Simulation summary

Formula	Space group	System	Method	Remark	Result	experiment
titanium dioxide (TiO2)	P63/mmc, #194	-	PBEsol	-	min. optical phonon freq. at Γ (imag. as negative) 20.11 cm-1; ε∞ (isotropic average) 3.209; long-wavelength index of refraction (isotropic average) 1.791; optical anisotropy Δn (ne − no) 0.007	TiO2 (P42/mnm): electronic permittivity = 6.34 (average over crystal directions); TiO2 (anatase, I41/amd): refractive index = 2.5612 (at 589.3 nm); TiO2 (rutile, P42/mnm): size of the birefringence = 0.287 (visible)
Ag2GaNi3	Cmmm, #65	-	PET-OMat-S (machine-learned potential)	-	min. optical phonon freq. at Γ (imag. as negative) 11.48 cm-1	-
NSc2Ti6	P-3m1, #164	-	PBEsol	-	min. optical phonon freq. at Γ (imag. as negative) 119.3 cm-1	-
Na2UO4	Cmmm	-	HSE06	-	min. optical phonon freq. at Γ (imag. as negative) 71.99 cm-1	-
CoMoTi	Imm2, #44	-	r2SCAN	-	min. optical phonon freq. at Γ (imag. as negative) 157.1 cm-1	-
BN2Sc	R3m, #160	-	PET-OMAD-S (machine-learned potential)	-	min. optical phonon freq. at Γ (imag. as negative) -177.1 cm-1	-
Ag2CuPbSe4	I-4, #82	-	SevenNet-l3i5 (machine-learned potential)	-	min. optical phonon freq. at Γ (imag. as negative) 26.51 cm-1	-
Al2FeMnPt2Ti2	P-4m2, #115	-	MACE-MPA-0 (machine-learned potential)	-	min. optical phonon freq. at Γ (imag. as negative) 78.08 cm-1	-
PdSeTe3W	P3m1, #156	-	PET-OMAD-S (machine-learned potential)	-	min. optical phonon freq. at Γ (imag. as negative) 29.19 cm-1	-
O5Sr2Y2	P4/mmm, #123	-	CHGNet 0.3.0 (machine-learned potential)	-	min. optical phonon freq. at Γ (imag. as negative) -54.47 cm-1	-
In7N2P5	I-4m2	-	PET-OMat-S (machine-learned potential)	-	min. optical phonon freq. at Γ (imag. as negative) 40.92 cm-1	-
BLuPRu2	Cmcm, #63	-	MACE-MPA-0 (machine-learned potential)	-	min. optical phonon freq. at Γ (imag. as negative) 69.31 cm-1	-
cubic STO	Pm-3m, #221	biaxial ε∥ = +2.4%, (111) plane	PBEsol	-	min. optical phonon freq. at Γ (imag. as negative) -160.4 cm-1; ε∞ (isotropic average) 6.394; long-wavelength index of refraction (isotropic average) 2.529	unstrained SrTiO3 (Pm-3m): refractive index = 2.49 (average index, visible); unstrained SrTiO3 (perovskite, Pm-3m): electronic permittivity = 5.2
C22H24O4	P-1, #2	-	rVV10	doubtful: the cell isn't fully relaxed	min. optical phonon freq. at Γ (imag. as negative) 22.00 cm-1	-
GaTi5	Cmmm, #65	-	MACE-MPA-0 (machine-learned potential)	-	min. optical phonon freq. at Γ (imag. as negative) 125.5 cm-1	-
SSn3Te2	Cm, #8	-	PBEsol	-	min. optical phonon freq. at Γ (imag. as negative) 24.65 cm-1	-